Simulation summary

Task: estimate the PBE result for ordered MgHf0.5Zr0.5O3 in P4/mmm.
Answer: density ρ 5.010 g cm⁻³, average nearest-neighbor distance ⟨d_NN⟩ 2.213 Å, length of lattice vector a 4.095 Å, c lattice constant 8.191 Å and ⟨d_NN⟩ (Mg site, 12-fold coordination) 2.896 Å

Task: estimate the PBEsol result for VFe in Pm-3m.
Answer: Debye temperature Θ_D from the average sound velocity 423.8 K

Q: What does PBEsol give for HfMoO4 in Pc?
A: The formation energy per atom is -2.70 eV per atom.

Q: What does SevenNet-l3i5+D3(BJ) (machine-learned potential) give for CsRb5Au2Ge8 in Pmm2 (-2.4% biaxial strain in the (001) plane)?
A: The strain-induced change in total energy is 3.095 meV per atom and the ⟨σ_∥⟩ (tension positive) is -0.674 GPa.

Q: What does PET-OMAD-S (machine-learned potential) give for BaF2 in P-62m?
A: The atomic volume is 17.4 Å^3/atom.
When BaF2 (Fm-3m) is measured, the volume is 19.86 Å³/atom (diffraction).

Q: What does optB88-vdW give for ordered Ta0.5Nb0.5N in Imm2?
A: The formation energy per atom is -1.56 eV per atom.

Task: estimate the r²SCAN result for BiSeCl in Pnma.
Answer: directional harmonic mean hole mass ⟨1/m_h*⟩⁻¹ 0.899 m_e

Q: What does PBE give for NbZrN2 in P3m1?
A: The calculated bandgap is 0.00 eV.

Q: What does PW91 give for BaSi in Cmcm?
A: The calculated bandgap is 0.00 eV.

Task: estimate the PBE result for ordered Sn0.2Si0.8C in R3m.
Answer: atomic volume 11.6 Å^3/atom

Q: What does PBEsol give for TaIrCo2 in P4/mmm?
A: The lowest ω_opt(Γ) (< 0 if imaginary) is 128.7 cm⁻¹.

Task: estimate the MACE-MPA-0 (machine-learned potential) result for B4P2AsSb in Pmm2 (+1% uniaxial strain along [001]) (remark: without LO-TO splitting).
Answer: top zone-centre optical mode 546 cm⁻¹

Q: What does SevenNet-l3i5 (machine-learned potential) give for NiB in Pm-3m?
A: The longitudinal sound speed in the polycrystalline material is 7.213 km s⁻¹, the transverse wave speed c_T in a polycrystalline solid is 1.683 km s⁻¹ and the Debye temperature Θ_D from the average sound velocity is 290.5 K.

Q: What does PBEsol+D3 give for cubic perovskite PbGeO3 (-1% uniaxial strain along [001])?
A: The strain-induced change in total energy is 0.876 meV per atom and the σ_uniaxial (tensile > 0) is -2.417 GPa.

Task: estimate the MACE-MPA-0 (machine-learned potential) result for CoNiSi4 in P4/mmm (-1.2% biaxial strain in the (001) plane).
Answer: atomic volume 13.0 Å^3/atom

Q: What does MACE-MPA-0 (machine-learned potential) give for Hf2Li in I4/mmm (remark: doubtful: it relaxed to a cell whose proportions differ from the given one's by over 8%; without LO-TO splitting)?
A: The top zone-centre optical mode is 274 cm⁻¹.

Q: What does MACE-MPA-0 (machine-learned potential) give for In3PAs2 in I-4m2?
A: The energy difference ΔE with respect to the C2221 ordered configuration is 5.354 meV per atom.

Task: estimate the rev-vdW-DF2 result for Pb3GeSe4 in Cm (at 3 GPa).
Answer: directional harmonic mean hole mass ⟨1/m_h*⟩⁻¹ 0.251 m_e

Q: What does PBEsol give for Ti2N2O in Cmc21?
A: The bulk modulus is 104 GPa.

Task: estimate the PET-OMat-S (machine-learned potential) result for Sn3GeO8 in Immm.
Answer: atomic volume 11.9 Å^3/atom

Task: estimate the r²SCAN result for Na2Zn2O3 in P43212 (-1% biaxial strain in the (100) plane).
Answer: electron effective mass 0.30 m_e

Q: What does PBEsol+D3(BJ) give for a sheet of Al2SeS (remark: doubtful)?
A: The directional harmonic mean hole mass ⟨1/m_h*⟩⁻¹ is 2.786 m_e.

Task: estimate the PBE result for TiWCN in P3 (at 5 GPa).
Answer: (V − V_0)/V_0 -1.885 %

Task: estimate the PBE result for LaTiO2Te in P4/mmm (remark: doubtful).
Answer: largest atomic spin magnetic moment 0.119 μ_B